Computed values

| Formula | Space group | System | Functional | Remark | Formation energy [eV/atom] | measured |
|---|---|---|---|---|---|---|
| 4H-SiC | P6$_3$mc | - | PBE | - | -0.27 | formation enthalpy -66.6 kJ/mol (4H) |
| HfSn2Te5Se | - | sheet | LDA | doubtful: it includes the strain energy of another functional's geometry | -0.30 | - |
| HfZrSn2S8 | Pm | sheet, 1 layer | PBE+D3(BJ) | - | -1.00 | - |
| orthorhombic Ni$_3$Zn$_3$Ge$_2$ (nickel zinc germanide) | Pmm2 | - | SevenNet-l3i5 (machine-learned potential) | - | -0.14 | - |
| rhombohedral TaS$_2$ (tantalum sulfide) | R-3m | nanosheet, 1 layer | MACE-MPA-0 (machine-learned potential) | doubtful: it includes the strain energy of another functional's geometry | -1.03 | - |
| monoclinic CdZn$_5$S$_4$TeSe | Cm | - | PBEsol | - | -0.67 | - |
| monoclinic OsRuAl$_4$ intermetallic | C2/m | - | PET-MAD-S 1.6+D3(BJ) (machine-learned potential) | - | -0.69 | - |
| hexagonal SnMoS$_4$ (tin molybdenum sulfide) | P-6m2 | - | PET-OMat-S+D3(BJ) (machine-learned potential) | - | -0.53 | - |
| trigonal BaSr$_2$Si$_6$N$_2$O$_{12}$ | P-3 | - | r2SCAN | - | -2.95 | - |
| hexagonal Cs$_3$CuO (cesium copper oxide) | P6$_3$/mmc | - | PBE+D3(BJ) | - | -0.39 | - |
| monoclinic TaWS$_4$ (tantalum tungsten sulfide) | Cm | nanosheet, 1 layer | PBE | doubtful: it includes the strain energy of another functional's geometry | -1.01 | - |
| GaNbO4 | I-4m2 | - | SevenNet-0 (machine-learned potential) | - | -2.20 | - |
| monoclinic In$_2$GeSiO$_7$ | Cm | - | PBEsol | - | -2.03 | - |
| Heusler Co2FeGe | Fm-3m | - | PBEsol | - | -0.19 | formation enthalpy -46.39 kJ/mol (powder, 298 K, high-temperature direct synthesis calorimetry) |
| monoclinic Ga$_2$Te$_2$Se | Cc | - | r2SCAN+D4 | doubtful: it includes the strain energy of another functional's geometry | -0.48 | - |
| orthorhombic Ru$_2$RhPt intermetallic | Pmm2 | - | SCAN | doubtful: it includes the strain energy of another functional's geometry | 0.05 | - |
| PtNiS2 | R3m | sheet, 1 layer | LDA | - | -0.31 | - |
| orthorhombic TaNbSb$_2$ (tantalum niobium antimonide) | Imm2 | - | LDA | doubtful: it includes the strain energy of another functional's geometry | -0.11 | - |
| γ-InSe | R3m | nanosheet, 1 layer | PBE+D3 | doubtful: it includes the strain energy of another functional's geometry | -0.47 | - |
| monoclinic SnSiO$_4$ | P2$_1$ | - | PBE | - | -2.05 | - |
| B20 PtGa | - | - | PBE | - | -0.63 | formation enthalpy -115 kJ/mol, or -0.594 eV per atom (give or take 0.024, by direct synthesis calorimetry) |
| rhombohedral NaHFCl | R3m | - | r2SCAN | - | -1.84 | - |
| monoclinic NbSnS$_2$Se$_2$ | Pm | - | PBEsol | doubtful: it includes the strain energy of another functional's geometry | -0.61 | - |
| monoclinic SnGeSi$_6$O$_{16}$ | C2/m | - | LDA | - | -2.86 | - |
| monoclinic In$_2$Al$_2$GaAs$_4$Sb | Cm | - | PBEsol | - | -0.24 | - |
| monoclinic BiSbTe$_3$ | C2/m | nanosheet, 1 layer | PBE+D3(BJ) | - | -0.08 | - |
| Ta2C | P-31m | - | PBEsol | doubtful: it includes the strain energy of another functional's geometry | -0.63 | Ta2C (P-3m1): formation enthalpy -51 kcal/mol (298 K) |
| In6P4SbAs | C222 | - | PBEsol | - | -0.16 | - |
| defect chalcopyrite CdAl$_2$Se$_4$ | I-4 | - | LAK | - | -0.96 | - |
| Co3Au | Pm-3m | - | MACE-MPA-0 (machine-learned potential) | - | 0.19 | - |
| rhombohedral YAlO$_3$ (yttrium aluminum oxide) | R-3c | - | PBEsol | doubtful: it includes the strain energy of another functional's geometry | -3.44 | YAlO3 (perovskite, Pnma): formation enthalpy -1813.4 kJ/mol (298 K) |
| Ag2Cu3Al5 | C2/m | - | PET-OMat-S (machine-learned potential) | - | -0.12 | - |